Simulation summary

| compound | space group | case | functional | remark | result | lab value |
|---|---|---|---|---|---|---|
| tetragonal ordered TaW0.5Mo0.5 | P4/mmm | - | HSE12s | - | calculated band gap 0.0 eV | - |
| orthorhombic Ru2RhAl3 | Cmmm | - | r²SCAN | - | e-ph coupling constant 0.291; electron MFP at 300 K 12.21 nm | - |
| orthorhombic La4NiAl3 | Pmm2 | on the lattice of La4NiGa3 | HSE06 | - | calculated band gap 0.0 eV | - |
| tetragonal Ti2WIn | P4/mmm | +2% uniaxial strain along [110] | PET-OMat-S (machine-learned potential) | - | strain energy 4.243 meV/atom; uniaxial stress (+ tensile, − compressive) 3.819 GPa | - |
| cubic ZnPd2Cu | Fm-3m | -0.8% biaxial strain in the (110) plane | PBEsol | without LO-TO splitting | highest Γ-point phonon frequency 231 cm-1 | - |
| HfZrB4 | P6/mmm | - | r²SCAN | - | density of states within about 0.2 eV of the Fermi energy 0.093 states/eV per atom; modulus of rigidity (Hill average) 248.8 GPa; Young's modulus (Voigt–Reuss–Hill average) 561.7 GPa; elastic constant C11 607.2 GPa; elastic constant C12 57.83 GPa; elastic constant C13 122.1 GPa | HfZrB4 (alloy, P6/mmm): Young's modulus = 528.2 GPa (98% dense, micro-indentation) |
| tetragonal Cd2ZnSeTe2 | I-4m2 | +3.6% shear strain between [001] and [100] | rev-vdW-DF2 | - | calculated direct gap Eg,dir 0.353 eV | - |
| tetragonal Ta3S2 | I4/mmm | - | rVV10 | - | density of states within about 0.2 eV of the Fermi energy 0.462 states/eV per atom; modulus of rigidity (Hill average) 53.38 GPa; Young's modulus (Voigt–Reuss–Hill average) 130.8 GPa; elastic constant C11 300.6 GPa; elastic constant C12 99.18 GPa; elastic constant C13 20.88 GPa | - |